DFT results

Sn₂Au₃Ni₃ (#6), (001) in-plane biaxial strain of +0.5% by PBEsol → length of lattice vector a 5.521 Å, cell parameter along the b axis 4.250 Å, cell parameter along the c axis 5.504 Å, theoretical density 13.51 g/cm3, mean nearest-neighbour (NN) spacing 2.612 Å, shortest center-to-vertex distance in the Sn coordination polyhedron 2.547 Å
sodium bismuth disulfide (#123) by PBE → length of lattice vector a 4.096 Å, cell parameter along the c axis 5.562 Å, theoretical density 5.269 g/cm3, mean nearest-neighbour (NN) spacing 2.781 Å
Mo₃WTe₈ (#44) by rev-vdW-DF2 → length of lattice vector a 3.535 Å, cell parameter along the b axis 28.14 Å, cell parameter along the c axis 6.123 Å, theoretical density 8.139 g/cm3, mean nearest-neighbour (NN) spacing 2.732 Å, shortest center-to-vertex distance in the Mo coordination polyhedron 2.731 Å
MoTaC₂ (#166), pressure: 9 GPa by PBE → length of lattice vector a 3.108 Å, cell parameter along the c axis 15.10 Å, theoretical density 11.87 g/cm3, mean nearest-neighbour (NN) spacing 2.190 Å, shortest center-to-vertex distance in the C coordination polyhedron 2.189 Å, maximum first-shell bond length around carbon 2.194 Å
FeMnSSe, two-dimensional (2D) nanosheet, uniaxial strain of -1.2% in the sheet plane, transverse to the shortest primitive vector by PBEsol (remark: doubtful) → length of lattice vector a 3.498 Å, cell parameter along the b axis 3.761 Å, mean nearest-neighbour (NN) spacing 2.221 Å, thickness d from the bottommost to the topmost atom 2.699 Å, shortest center-to-vertex distance in the S coordination polyhedron 2.172 Å, maximum first-shell bond length around sulfur 2.200 Å
SnSi₂Ge₃ (#44), -1% uniaxial strain parallel to [001] by r²SCAN → length of lattice vector a 4.057 Å, cell parameter along the b axis 12.17 Å, cell parameter along the c axis 5.679 Å, theoretical density 4.652 g/cm3, mean nearest-neighbour (NN) spacing 2.428 Å, shortest center-to-vertex distance in the Sn coordination polyhedron 2.592 Å
BaCuF4 (Cmc21), -1% uniaxial strain along [100] by PBEsol → length of lattice vector a 4.303 Å, cell parameter along the b axis 13.99 Å, cell parameter along the c axis 5.604 Å, theoretical density 5.450 g/cm3, mean nearest-neighbour (NN) spacing 2.086 Å, shortest center-to-vertex distance in the Cu coordination polyhedron 1.927 Å [experiment: BaCuF4 (Cmc21): a = 4.476, b = 13.972, c = 5.551 Å (diffraction, on the paper's own axes)]
Ga2SiO5 (Pnnm), +1% biaxial strain in the (010) plane by PBE → length of lattice vector a 8.185 Å, cell parameter along the b axis 8.170 Å, cell parameter along the c axis 5.880 Å, theoretical density 4.181 g/cm3, mean nearest-neighbour (NN) spacing 1.749 Å, shortest center-to-vertex distance in the O coordination polyhedron 1.649 Å
MoSiC₂ (#156) by PBEsol → length of lattice vector a 3.100 Å, cell parameter along the c axis 16.47 Å, theoretical density 5.384 g/cm3, mean nearest-neighbour (NN) spacing 1.917 Å
MoFe₆Ca₄O₁₆ (#42) by PBE+U → length of lattice vector a 13.87 Å, cell parameter along the b axis 13.88 Å, cell parameter along the c axis 9.835 Å
rock salt zirconium(III) nitride (#225) by PBEsol → length of lattice vector a 4.554 Å, theoretical density 7.400 g/cm3, mean nearest-neighbour (NN) spacing 2.277 Å [experiment: a = 4.575 Å, density 7.09 g/cm³ (fcc)]
FeMnPdNi (Pmmm), +1% uniaxial strain along [010] by PBE → length of lattice vector a 3.632 Å, cell parameter along the b axis 3.825 Å, cell parameter along the c axis 3.793 Å, theoretical density 8.693 g/cm3, mean nearest-neighbour (NN) spacing 2.626 Å, shortest center-to-vertex distance in the Mn coordination polyhedron 2.626 Å
V2Se8I (I422), +0.75% uniaxial strain along [110] by PBE → length of lattice vector a 9.785 Å, cell parameter along the c axis 12.54 Å, theoretical density 4.761 g/cm3, mean nearest-neighbour (NN) spacing 2.483 Å, shortest center-to-vertex distance in the Se coordination polyhedron 2.360 Å, maximum first-shell bond length around selenium 2.640 Å
Li₂GeTeO₆ (#146) by PBE → length of lattice vector a 5.061 Å, cell parameter along the c axis 13.24 Å, theoretical density 5.259 g/cm3, mean nearest-neighbour (NN) spacing 1.928 Å, shortest center-to-vertex distance in the Li coordination polyhedron 1.974 Å, maximum first-shell bond length around lithium 2.206 Å [experiment: a = 4.996, c = 14.335 Å (single crystal, 273 K, single-crystal X-ray diffraction)]
α-NaVO3 (C2/c) by PBE → length of lattice vector a 10.83 Å, cell parameter along the b axis 9.789 Å, cell parameter along the c axis 5.972 Å, theoretical density 2.727 g/cm3, mean nearest-neighbour (NN) spacing 1.832 Å, ∠(a, c) of the conventional cell 110.2 deg [experiment: a = 10.543, b = 9.458, c = 5.876 Å (powder XRD, on the paper's own axes), density 2.91 g/cm³ (α, monoclinic, single crystal, directly measured)]
molybdenum mononitride (#194), (0001) in-plane biaxial strain of -1.6% by r²SCAN → length of lattice vector a 2.800 Å, cell parameter along the c axis 11.49 Å, theoretical density 9.356 g/cm3, mean nearest-neighbour (NN) spacing 2.144 Å, shortest center-to-vertex distance in the Mo coordination polyhedron 2.124 Å, maximum first-shell bond length around molybdenum 2.203 Å [experiment: unstrained MoN (hexagonal): density 9.18 g/cm³ (theoretical density)]
FeMnTe₂ (#164), +1% uniaxial strain parallel to [0001] by PBE → length of lattice vector a 4.131 Å, cell parameter along the c axis 5.379 Å, theoretical density 7.644 g/cm3, mean nearest-neighbour (NN) spacing 2.674 Å, shortest center-to-vertex distance in the Te coordination polyhedron 2.669 Å, maximum first-shell bond length around tellurium 2.813 Å
GaCuCoCr (#99), pressure: 12 GPa by PBE → length of lattice vector a 2.847 Å, cell parameter along the c axis 5.817 Å, theoretical density 8.600 g/cm3, mean nearest-neighbour (NN) spacing 2.436 Å, Co-site bond length averaged over the 10 nearest neighbours 2.507 Å
Fe₃SrSi₂ (#74) by PBE → length of lattice vector a 6.942 Å, cell parameter along the b axis 9.479 Å, cell parameter along the c axis 5.493 Å
MoAs2 (C2/m), started as C2/m by PBEsol → length of lattice vector a 9.046 Å, cell parameter along the b axis 3.280 Å, cell parameter along the c axis 7.681 Å, theoretical density 8.202 g/cm3, mean nearest-neighbour (NN) spacing 2.535 Å, ∠(a, c) of the conventional cell 119.1 deg [experiment: a = 9.064, c = 7.718 Å (monoclinic, single crystal, X-ray diffraction, on the paper's own axes)]
Ti₂CO (#166), (112̄0) in-plane biaxial strain of +1% by PBEsol → length of lattice vector a 3.024 Å, cell parameter along the c axis 15.17 Å, theoretical density 5.176 g/cm3, mean nearest-neighbour (NN) spacing 2.115 Å, shortest center-to-vertex distance in the C coordination polyhedron 2.083 Å, maximum first-shell bond length around carbon 2.093 Å
Mo₂SSe₃, two-dimensional (2D) nanosheet, uniaxial strain of +2% in the sheet plane, transverse to the shortest primitive vector by PBEsol → length of lattice vector a 3.221 Å, cell parameter along the b axis 5.710 Å, mean nearest-neighbour (NN) spacing 2.456 Å, thickness d from the bottommost to the topmost atom 3.360 Å, shortest center-to-vertex distance in the Se coordination polyhedron 2.510 Å, maximum first-shell bond length around selenium 2.538 Å
Nb₄Li₂O₁₁ (#12) by PBEsol → length of lattice vector a 15.88 Å, cell parameter along the b axis 3.740 Å, cell parameter along the c axis 9.799 Å, theoretical density 4.009 g/cm3, mean nearest-neighbour (NN) spacing 1.840 Å, ∠(a, c) of the conventional cell 127.0 deg
Ti₂TaC₂Si (#156) by PBEsol → length of lattice vector a 3.075 Å, cell parameter along the c axis 17.66 Å, theoretical density 7.548 g/cm3, mean nearest-neighbour (NN) spacing 2.213 Å